We ran r2SCAN+rVV10 on Sc4C3 (scandium carbide) [I-43d, #220] and found that its atomic volume is 13.2 Å^3/atom.

When BaSnS2 (barium tin sulfide) [P21/c, #14] is calculated with r²SCAN, the atomic volume is 29.7 Å^3/atom. Experiment gives it a volume of 28.57 Å³/atom (diffraction).

We ran r²SCAN on Na7Ti16O32 (sodium titanium oxide) [Pm, #6] (remark: the magnetic order is undecided) and found that its magnetization M is 0.13 μB/atom.

We ran r²SCAN on the (11-20) surface of phenakite-type Li2MoO4 and found that its surface formation energy is 0.46 J/m^2.

We ran r²SCAN on NaFeN [P63mc] and found that its magnetization M is 0.00 μB/atom.

When Li3FeHP2O8 [P-1, #2] is calculated with r2SCAN+U, the ΔEf is -2.32 eV per atom.

When IrSiTe [Pbca, #61] is calculated with r²SCAN, the ΔEf is -0.55 eV per atom.

When the (110) surface of BiScO4 (bismuth scandium oxide) [I41md, #109] is calculated with r2SCAN+rVV10, the surface formation energy is 1.36 J/m^2.

We ran r²SCAN on Sr2LuBiO6 [P21/c] and found that its single-particle level of the hole polaron measured from the VBM is 1.00 eV and its STH binding energy is 0.268 eV.

When TlNbOI4 [C2, #5] is calculated with HSE, the calculated minimum direct energy gap is 1.20 eV.

When NaTbO2 (sodium terbium oxide) [R-3m, #166] is calculated with HSE (remark: 4f levels left out), the calculated energy band gap is 5.82 eV.

When the (001) surface of ordered Ta0.5Nb1.5Se [C2/m, #12] is calculated with r²SCAN, the r²SCAN adsorption energy of H is -0.28 eV, the r²SCAN adsorption energy of Cl is -1.50 eV and the difference in adsorption energies (H minus Cl) at the r²SCAN level is 1.22 eV.

When Rh5Ge3 (rhodium germanide) [Pbam, #55] is calculated with r²SCAN, the ΔEf is -0.47 eV per atom.

When SrBiFeTiO6 [P21, #4] is calculated with r2SCAN+U, the ρ_calc is 6.74 g/cm^3.

When BaGa2GeS6 [P1] is calculated with DD-r2SCANH with spin-orbit coupling, the calculated energy band gap is 4.38 eV. In the lab, BaGa2GeS6 (trigonal, R3) shows a band gap of 3.26 eV.

We ran r2SCAN+D4 on ThCCl [C2/m, #12] and found that its ρ_calc is 7.06 g/cm^3, its energy above the convex hull of competing phases is -74 meV atom⁻¹ and its density of states at the Fermi energy is 0.37 per eV per atom.